First-principles data

Mg2MnIr5B2 [P4/mbm]
functional: DFT-PBE
volume: 13.1 Å³/atom

orthorhombic germanium monosulfide, (100)-plane biaxial strain: +2.4%
functional: HSE06@PBE
theoretical band gap: 2.01 eV
expt.: unstrained GeS (Pnma): band gap = 1.6 eV

Fe2BSb [P21], +2.25% biaxial strain in the (001) plane
functional: DFT-r2SCAN
magnetic moment: 1.03 μB/atom

MgZnSi2O6 [Pmc21]
functional: DFT-PBE
formation energy: -2.31 eV/atom

ZrCuHg2 [F-43m]
functional: DFT-PBEsol
volume: 18.2 Å³/atom
expt.: volume = 21.07 Å³/atom (diffraction)

Ge2SSe [P4/mmm]
functional: DFT-r2SCAN
volume: 21.0 Å³/atom

Ti5TaAl2C4 [P3m1], -1.2% biaxial strain in the (0001) plane
functional: PET-OMat-S (machine-learned potential)
volume: 12.7 Å³/atom

Mo2Re2SSe7 [P3m1], at a pressure of 4 GPa
functional: r²SCAN+D3(BJ)
density of states within about 0.4 eV of the Fermi level: 0.530 states/eV per atom

ScBiO3 [P63/mmc]
functional: DFT-PBEsol
volume: 15.0 Å³/atom
expt.: ScBiO3 (C2): volume = 13.73 Å³/atom (diffraction)

HfZr3N4 [C2/m], +0.8% uniaxial strain parallel to [010]
functional: DFT-r2SCAN
volume: 12.0 Å³/atom

6R-lead iodide [R-3m]
functional: r²SCAN+rVV10
lowest optical phonon at the zone centre (negative if imaginary): 59.97 cm⁻¹

TiGe2O6 [C222]
functional: DFT-PBEsol
formation energy: -2.08 eV/atom